Computed values

* Nb-Ta-Mo compound Nb3TaMo4 [P4/mmm]: r2SCAN meta-GGA basal-plane ρ_e-ph at 300 K 4.649 μΩ-cm, ρ_c (phonon-limited, 300 K) 5.442 μΩ-cm, e-ph coupling constant 0.285, electron mean free path λ (300 K) 14.95 nm
* Nb-Ta-Mo compound Nb3Ta2Mo2 [R-3m]: r2SCAN meta-GGA basal-plane ρ_e-ph at 300 K 15.47 μΩ-cm, ρ_c (phonon-limited, 300 K) 16.77 μΩ-cm, e-ph coupling constant 0.662, electron mean free path λ (300 K) 5.058 nm
* Ti-Pt-Pd-Ga compound Ti2PtPdGa2 [P-6m2]: r2SCAN meta-GGA basal-plane ρ_e-ph at 300 K 45.55 μΩ-cm, ρ_c (phonon-limited, 300 K) 15.16 μΩ-cm, e-ph coupling constant 0.552, electron mean free path λ (300 K) 3.938 nm
* niobium nickel germanide NbNiGe [P4/nmm]: r2SCAN meta-GGA basal-plane ρ_e-ph at 300 K 51.11 μΩ-cm, ρ_c (phonon-limited, 300 K) 19.74 μΩ-cm, e-ph coupling constant 0.383, electron mean free path λ (300 K) 4.006 nm
* Cu2 La2 P1 Sb1 [P-6m2], using the La2Pt2SbP cell parameters: DFT (PBEsol) (remark: doubtful) basal-plane ρ_e-ph at 300 K 94.14 μΩ-cm, ρ_c (phonon-limited, 300 K) 161.4 μΩ-cm, e-ph coupling constant 0.808, electron mean free path λ (300 K) 1.498 nm
* PdRhIn2 [P4/mmm]: r2SCAN meta-GGA basal-plane ρ_e-ph at 300 K 17.00 μΩ-cm, ρ_c (phonon-limited, 300 K) 11.66 μΩ-cm, e-ph coupling constant 0.539, electron mean free path λ (300 K) 11.26 nm
* Ba-Ca-Pt-Ga compound BaCaPtGa [R3m]: r2SCAN meta-GGA basal-plane ρ_e-ph at 300 K 49.83 μΩ-cm, ρ_c (phonon-limited, 300 K) 96.66 μΩ-cm, e-ph coupling constant 0.567, electron mean free path λ (300 K) 3.406 nm
* lanthanum zinc silicide LaZn3Si [I4mm]: r2SCAN meta-GGA basal-plane ρ_e-ph at 300 K 19.35 μΩ-cm, ρ_c (phonon-limited, 300 K) 44.77 μΩ-cm, e-ph coupling constant 0.320, electron mean free path λ (300 K) 10.01 nm
* zirconium tantalum nitride ZrTaN [P4/nmm]: r2SCAN meta-GGA basal-plane ρ_e-ph at 300 K 19.16 μΩ-cm, ρ_c (phonon-limited, 300 K) 29.05 μΩ-cm, e-ph coupling constant 0.549, electron mean free path λ (300 K) 6.255 nm
* Ba-Ni-Zn compound BaNi3Zn2 [P6/mmm]: r2SCAN meta-GGA basal-plane ρ_e-ph at 300 K 37.26 μΩ-cm, ρ_c (phonon-limited, 300 K) 7.091 μΩ-cm, e-ph coupling constant 0.275, electron mean free path λ (300 K) 9.052 nm
* ScPt2Ga [I4/mmm]: r2SCAN meta-GGA basal-plane ρ_e-ph at 300 K 48.40 μΩ-cm, ρ_c (phonon-limited, 300 K) 27.79 μΩ-cm, e-ph coupling constant 0.179, electron mean free path λ (300 K) 12.34 nm
* C1 N2 Ti4 [I-4m2]: r2SCAN meta-GGA basal-plane ρ_e-ph at 300 K 45.01 μΩ-cm, ρ_c (phonon-limited, 300 K) 51.78 μΩ-cm, e-ph coupling constant 0.738, electron mean free path λ (300 K) 2.662 nm
* zirconium ruthenium rhodium boride ZrRuRh2B [P4/mmm]: r2SCAN meta-GGA basal-plane ρ_e-ph at 300 K 46.17 μΩ-cm, ρ_c (phonon-limited, 300 K) 25.56 μΩ-cm, e-ph coupling constant 0.534, electron mean free path λ (300 K) 5.073 nm
* W-Nb-Mo compound WNb2Mo3 [P4/mmm]: r2SCAN meta-GGA basal-plane ρ_e-ph at 300 K 4.587 μΩ-cm, ρ_c (phonon-limited, 300 K) 5.860 μΩ-cm, e-ph coupling constant 0.258, electron mean free path λ (300 K) 17.36 nm
* P3 Se1 Y4 [I4/mmm]: r2SCAN meta-GGA basal-plane ρ_e-ph at 300 K 15.60 μΩ-cm, ρ_c (phonon-limited, 300 K) 17.60 μΩ-cm, e-ph coupling constant 0.184, electron mean free path λ (300 K) 16.49 nm
* Zr2CdC [P63/mmc], on the lattice of Zr2InC: DFT (PBEsol) basal-plane ρ_e-ph at 300 K 29.95 μΩ-cm, ρ_c (phonon-limited, 300 K) 141.5 μΩ-cm, e-ph coupling constant 0.611, electron mean free path λ (300 K) 4.170 nm
* TiTaC2 [P-3m1]: DFT (PBEsol) basal-plane ρ_e-ph at 300 K 24.51 μΩ-cm, ρ_c (phonon-limited, 300 K) 24.12 μΩ-cm, e-ph coupling constant 0.551, electron mean free path λ (300 K) 5.949 nm
* AlB2-type NbB2: DFT (PBEsol) basal-plane ρ_e-ph at 300 K 8.622 μΩ-cm, ρ_c (phonon-limited, 300 K) 8.386 μΩ-cm, e-ph coupling constant 0.683, electron mean free path λ (300 K) 7.677 nm [measured: resistivity = 32 μΩ cm (hexagonal), electron–phonon coupling constant = 0.36 (polycrystal, by McMillan's formula, McMillan formula from calorimetric Tc and Debye temperature)]
* palladium zinc antimonide PdZnSb2 [P-3m1]: r2SCAN meta-GGA basal-plane ρ_e-ph at 300 K 18.73 μΩ-cm, ρ_c (phonon-limited, 300 K) 26.80 μΩ-cm, e-ph coupling constant 0.561, electron mean free path λ (300 K) 7.469 nm
* HfIr2In [I4/mmm]: r2SCAN meta-GGA basal-plane ρ_e-ph at 300 K 32.27 μΩ-cm, ρ_c (phonon-limited, 300 K) 3.074 μΩ-cm, e-ph coupling constant 0.177, electron mean free path λ (300 K) 23.14 nm
* TiHfGa6 [P4/mmm]: r2SCAN meta-GGA basal-plane ρ_e-ph at 300 K 19.71 μΩ-cm, ρ_c (phonon-limited, 300 K) 19.42 μΩ-cm, e-ph coupling constant 0.814, electron mean free path λ (300 K) 4.860 nm
* barium lanthanum zinc germanide BaLaZn2Ge2 [P-3m1], using the BaLaZn2Si2 cell parameters: DFT (PBEsol) basal-plane ρ_e-ph at 300 K 67.11 μΩ-cm, ρ_c (phonon-limited, 300 K) 245.2 μΩ-cm, e-ph coupling constant 0.529, electron mean free path λ (300 K) 2.732 nm
* Au-Ag compound Au5Ag [P-62m]: r2SCAN meta-GGA basal-plane ρ_e-ph at 300 K 3.657 μΩ-cm, ρ_c (phonon-limited, 300 K) 4.129 μΩ-cm, e-ph coupling constant 0.227, electron mean free path λ (300 K) 25.52 nm
* copper silicide Cu3Si [I4/mmm]: DFT (PBEsol) basal-plane ρ_e-ph at 300 K 5.308 μΩ-cm, ρ_c (phonon-limited, 300 K) 7.203 μΩ-cm, e-ph coupling constant 0.235, electron mean free path λ (300 K) 17.00 nm [measured: Cu3Si (phase not stated): resistivity = 53 μΩ cm (film, 293 K)]